First-principles data

- triclinic CoGe$_{2}$F$_{6}$ [P$\bar{1}$, #2], with the lattice vectors of CrGe$_{2}$F$_{6}$: r2SCAN+rVV10 largest on-site spin moment 2.770 μ_B
- hexagonal copper(I) ferrite [P6$_{3}$/mmc, #194], ++−− spin pattern: WC largest on-site spin moment 1.032 μ_B, energy relative to the FM-initialized state 3.799 meV per Fe atom [measured: CuFeO2 (R-3m): ordered moment = 4.4 μB (for Fe, by neutron diffraction)]